CaCuO2 (P4/mmm), +2% biaxial strain in the (100) plane / PBE+D3(BJ) / theoretical E_gap 0.00 eV [experiment: unstrained CaCuO2 (P4/mmm): band gap = 1.5 eV]
ordered AlAs0.25P0.75 (P-4m2) / PBEsol (remark: without LO-TO splitting) / maximum zone-center phonon frequency (no LO-TO splitting) 457 cm-1
ZnTe (F-43m) / revPBE+D3(BJ) / volume 27.8 Å3/atom [experiment: volume = 28.22 Å³/atom (diffraction)]
ordered MoAs0.5P0.5 (P-6m2) / r²SCAN / electrical resistivity at 300 K 13.5 μΩ cm
K4Mg4Sb3P (I4mm) / PBEsol / bulk modulus K 24 GPa
NiGa2 (P-3m1) / MACE-MPA-0 (machine-learned potential) (remark: without LO-TO splitting) / maximum zone-center phonon frequency (no LO-TO splitting) 205 cm-1
Au3Pb (Pm-3m), at the lattice parameters of Pd3Pb / PBEsol (remark: doubtful) / ⟨v_F⟩ 8.844 10⁵ m/s
zinc-blende ZnS (F-43m), at 9 GPa / PBEsol / volume 17.5 Å3/atom [experiment: ZnS (F-43m) at ambient pressure: volume = 19.84 Å³/atom (diffraction)]
PtAu (P4/mmm) / PBEsol / volume 16.0 Å3/atom
LaAlSi (P-6m2) / PBEsol / E_f -0.69 eV/atom
Heusler YPd2Sn / LDA / E_f -0.91 eV/atom
Li (Im-3m) / LDA / volume 19.0 Å3/atom [experiment: volume = 21.61 Å³/atom (293 K, diffraction)]
ordered In0.5Al0.5N (R-3m), at the lattice parameters of ScAlN2 / PBEsol / arithmetic mean of the Voigt and Reuss shear moduli 167.4 GPa / Hill-averaged Young's modulus 419.7 GPa / single-crystal elastic constant C11 500.6 GPa / single-crystal elastic constant C12 173.7 GPa / single-crystal elastic constant C13 164.4 GPa
vanadium(II) chloride (VCl2) (Fm-3m) / PET-OMat-S (machine-learned potential) / E_f -0.92 eV/atom [experiment: VCl2 (P-3m1): formation enthalpy = -452 kJ/mol (298 K)]
Nb2TaRu3 (P4/mmm) / PBE (remark: doubtful: it includes the strain energy of another functional's geometry) / E_f -0.23 eV/atom
B2 cesium chloride, at 3 gigapascals / PBEsol / ε(0) 6.4 [experiment: CsCl (Pm-3m) at ambient pressure: static permittivity = 7.2]
TiIrAl (I4mm) / PBEsol / volume 14.7 Å3/atom
CaZn2Sb2 (P-3m1), (0001) biaxial strain, ε = -1% / r²SCAN / strain energy 1.933 meV/atom / average in-plane stress (σ_xx + σ_yy)/2 (tensile > 0) -1.248 GPa
ReAl2 (P63/mmc) / r²SCAN / theoretical density 8.138 g/cm^3 / mean nearest-neighbour distance 2.537 angstrom / unit cell dimension a 3.531 angstrom / unit-cell parameter c 9.076 angstrom / average of the 3 shortest interatomic distances from the Al site 2.537 angstrom
SrZn2As2 (P-3m1), on the lattice of SrZn2P2 / PBEsol / mean nearest-neighbour distance 2.561 angstrom / average of the 4 shortest interatomic distances from the As site 2.474 angstrom
B2 PdCu (Pm-3m), -2% uniaxial strain along [110] / MEAM (force field) (remark: without LO-TO splitting) / maximum zone-center phonon frequency (no LO-TO splitting) 182 cm-1
KZnP (P-6m2) / WC / theoretical min. direct gap 0.927 eV
rock-salt calcium selenide, under uniaxial strain of +3% in the [001] direction / PBEsol / volume 25.7 Å3/atom
NbRuSi (F-43m) / PBEsol / theoretical E_gap 0.00 eV [experiment: NbRuSi (TiFeSi type, oI36, Ima2): band gap = 0 eV (a metal, no gap)]
rock-salt titanium carbide (Fm-3m), (001) biaxial strain, ε = -1.6% / PET-OMat-S (machine-learned potential) / volume 10.0 Å3/atom [experiment: unstrained TiC (Fm-3m): volume = 10.13 Å³/atom (diffraction)]
TiCu (P4/mmm), at the lattice parameters of TiGa / PBEsol / theoretical E_gap 0.00 eV
rhombohedral Sb (R-3m), -1% biaxial strain in the (10-10) plane / r²SCAN (remark: doubtful) / N(E) within ~0.2 eV of E_F 0.060 states/eV per atom / intraband plasma frequency ω_p (isotropic average) 2.079 eV / bulk resistivity × MFP, directional mean 101.8 10⁻¹⁶ Ω m²
Ru2Si (P-62m), at the lattice parameters of Pd2Si / PBEsol / magnetic moment 0.15 μB/atom
Ag2CuRu (P3m1) / PBEsol / minimum optical phonon frequency ω_min at the Γ point (imaginary modes negative) 57.16 cm-1
Ti2RuAl (P4/mmm) / MACE-MPA-0 (machine-learned potential) / volume 15.1 Å3/atom
gamma titanium aluminide, at 10 gigapascals / PBEsol (remark: without LO-TO splitting) / maximum zone-center phonon frequency (no LO-TO splitting) 354 cm-1
Ta2VWC2 (P3m1) / PBEsol / bulk modulus K 273 GPa